MACE-MPA-0 (machine-learned potential) gives SbBa3 (space group Fm-3m) an enthalpy of formation of -0.29 eV atom⁻¹.
WC gives Cd4TeSe2S (space group P-42m) a calculated band gap Eg of 0.38 eV.
TPSS gives 2H-WSSe (space group P63mc) a calculated band gap Eg of 0.80 eV. Measurements on WSSe (P3m1) find an optical gap of 1.89 eV (film, 1 layer, 4 K, reflectance contrast and photoluminescence).
DFT-r2SCAN predicts that Fe2Co4ZnSi (space group R-3m) has a magnetic moment of 1.27 Bohr magnetons per atom.